Simulation summary

PBEsol+DMFT predicts that orthorhombic Mn2NiPdAl4 (Pmmm, no. 47) has a largest lasting moment of a d shell in the paramagnet of 2.210 μB and a largest instantaneous moment of a d shell of 2.726 μB.
PET-OMat-S (machine-learned potential) predicts that rhombohedral Ga2Al5As4Sb3 (R3m, no. 160) has a volume of 26.3 Å³ per atom.
DFT (PBEsol) gives rhombohedral Li3CuCl6 (R3, no. 146) a mean electron mass of 1.54 electron masses.
r2SCAN meta-GGA predicts that Ni6SiGe (P4/mmm) (+2% uniaxial strain along [100], other dimensions held) has an energy relative to the unstrained cell of 4.273 meV/atom and a uniaxial stress, positive in tension of 6.446 GPa.
HSE06 hybrid DFT predicts that tetragonal TaGe2 (I4/mmm, no. 139) has an energy of formation of -0.22 eV per atom.
r2SCAN meta-GGA gives monoclinic Pd4Al3Ga3 (Pm, no. 6) (Pm site ordering, fraction of unlike pairs = 61%) a volume of 16.0 Å³ per atom.
r2SCAN meta-GGA gives ZrTi3B2 (P-1) (-1.5% biaxial strain in the (100) plane) a density of states within about 0.4 eV of the Fermi level of 0.672 states/eV per atom, an energy relative to the unstrained cell of 6.755 meV/atom and a mean in-plane stress, positive in tension of -5.270 GPa.
r2SCAN meta-GGA predicts that a nanosheet of SnGeS3 (biaxial in-plane strain ε = +1%) has an ionization potential of 6.03 eV.
rVV10 predicts that CF4 phase II (under an applied pressure of 2 GPa) has a volume of 11.0 Å³ per atom. Experimentally, CF4 (C2/c) at ambient pressure has a volume of 13.32 Å³/atom (diffraction).
PBEsol0 predicts that trigonal CsKTeSe (P3m1, no. 156) has a calculated smallest direct gap of 2.385 eV.
vdW-DF3-opt2 predicts that trigonal CoNiV2As4 (P-3m1, no. 164) has a calculated band gap of 0.00 eV.
r2SCAN meta-GGA predicts that PdCoO2 delafossite (shear strain of +1.2% between the [1-100] and [0001] directions) has a calculated band gap of 0.00 eV. Experiment gives unstrained PdCoO2 (delafossite, R-3m) a band gap of 0 eV (metallic, no gap).
r2SCAN meta-GGA gives UMn4Al8 (I4/mmm) a density of states within about 0.4 eV of the Fermi level of 0.614 states/eV per atom, a spin polarisation near the Fermi level of -12.66 % and a largest spin moment on one atom of 2.746 μB.
PET-OMat-S (machine-learned potential) predicts that cubic AgPdSn (F-43m, no. 216) has a lowest optical phonon at the zone centre (negative if imaginary) of 110.6 cm⁻¹.
DFT (PBEsol) gives hexagonal BaMg6Ag4 (P-6m2, no. 187) (shear strain of +6.75% between the [11-20] and [0001] directions) a density of states within about 0.4 eV of the Fermi level of 0.529 states/eV per atom, an energy relative to the unstrained cell of 5.050 meV/atom and a shear stress of 1.216 GPa.
WC predicts that cubic Si3As4 (P-43m, no. 215) has an energy of formation of -0.01 eV per atom.